[DFT (PBE)] cubic NdNiO3 (Pm-3m, #221): average DOS within approximately ±0.2 eV of the Fermi level = 1.664 states/eV per atom, spin polarization around the Fermi energy = 88.19 %, largest local spin magnetic moment μ_spin = 2.861 μ_B [expt.: NdNiO3 (perovskite, Pnma): ordered moment = 0.8 μB (for Nd, 0.2 K, small-moment Nd site)]
[rVV10] orthorhombic ZrTa3Si4 (Pmm2, #25): average DOS within approximately ±0.2 eV of the Fermi level = 0.443 states/eV per atom
[DFT (PBEsol)] orthorhombic MgCuZn (Imma, #74), +3% uniaxial strain along [100], other dimensions held: average DOS within approximately ±0.2 eV of the Fermi level = 0.252 states/eV per atom, longitudinal stress in uniaxial tension (+) or compression (−) = 4.928 GPa
[DFT (LDA)] corundum V2O3 (R-3c, #167), +4.5% shear strain between [0001] and [1-100] (remark: doubtful): average DOS within approximately ±0.2 eV of the Fermi level = 0.457 states/eV per atom, spin polarization around the Fermi energy = 6.95 %
[PBE+D3(BJ)] hcp Cu: average DOS within approximately ±0.2 eV of the Fermi level = 0.323 states/eV per atom, average band velocity magnitude at EF = 9.971 10⁵ m/s
[DFT (PBE)] AuAgSb3 (C2): average DOS within approximately ±0.2 eV of the Fermi level = 0.451 states/eV per atom
[DFT (PBE)] tetragonal TiCo2Al (P4/mmm, #123): average DOS within approximately ±0.2 eV of the Fermi level = 0.542 states/eV per atom, average band velocity magnitude at EF = 3.053 10⁵ m/s, spin polarization around the Fermi energy = 42.14 %, G_VRH = 90.57 GPa, Young's modulus (Voigt–Reuss–Hill average) = 231.2 GPa, elastic constant C11 = 300.3 GPa
[revPBE] HfTiN2 (P4/nmm): average DOS within approximately ±0.2 eV of the Fermi level = 0.403 states/eV per atom
[SCAN] hexagonal TiN (P63/mmc, #194), on the lattice of HfN: average DOS within approximately ±0.2 eV of the Fermi level = 0.465 states/eV per atom
[rev-vdW-DF2] orthorhombic AlPN2 (Pmma, #51): average DOS within approximately ±0.2 eV of the Fermi level = 0.253 states/eV per atom
[DFT (LDA)] hexagonal RuPt (P-6m2, #187), at 8 GPa: average DOS within approximately ±0.2 eV of the Fermi level = 1.259 states/eV per atom, average band velocity magnitude at EF = 3.901 10⁵ m/s
[DFT (LDA)] hexagonal TiS2 (P63mc, #186): average DOS within approximately ±0.2 eV of the Fermi level = 0.232 states/eV per atom
[SCAN] tetragonal TaNb2W4Al (P4/mmm, #123), +3.6% biaxial strain in the (110) plane: average DOS within approximately ±0.2 eV of the Fermi level = 0.897 states/eV per atom
[DFT (r2SCAN)] cubic CoPt (Pm-3m, #221): average DOS within approximately ±0.2 eV of the Fermi level = 0.813 states/eV per atom, spin polarization around the Fermi energy = -79.42 %, largest local spin magnetic moment μ_spin = 2.137 μ_B [expt.: CoPt (P4/mmm): ordered moment = 1.7 μB (powder, for Co, neutron diffraction)]
[DFT (PBE)] C15 ScAl2: average DOS within approximately ±0.2 eV of the Fermi level = 0.618 states/eV per atom
[DFT (r2SCAN)] Pt (Fm-3m): average DOS within approximately ±0.2 eV of the Fermi level = 1.776 states/eV per atom, average band velocity magnitude at EF = 4.182 10⁵ m/s, G_VRH = 57.80 GPa, Young's modulus (Voigt–Reuss–Hill average) = 161.6 GPa, elastic constant C11 = 320.6 GPa, elastic constant C12 = 236.0 GPa [expt.: shear modulus = 61 GPa (fcc, commercial purity), Young's modulus = 167 GPa (polycrystal, drawn), C11 = 346.7 GPa (fcc, 298 K), C12 = 250.7 GPa (fcc, 298 K)]